formula  space group  case  functional  remark  result  experiment
BaMgYTaO6  F-43m  -  DFT-PBEsol  without LO-TO splitting  highest zone-center phonon 844 cm⁻¹  -
Hf2PtS6  No. 164  -  HSE06+D3(BJ)  -  formation energy -1.4 eV per atom  -
MoWGe4  Cmmm  at 8 GPa  DFT (r2SCAN)  -  density of states within about 0.2 eV of the Fermi level 0.158 states/eV per atom  -
AlGaO3  No. 15  under biaxial strain of -1.6% in the (001) plane  DD-r2SCANH  -  calculated band gap 6.5 eV  AlGaO3 (alloy, R-3c): band gap 6.45 eV (film, XPS energy-loss onset)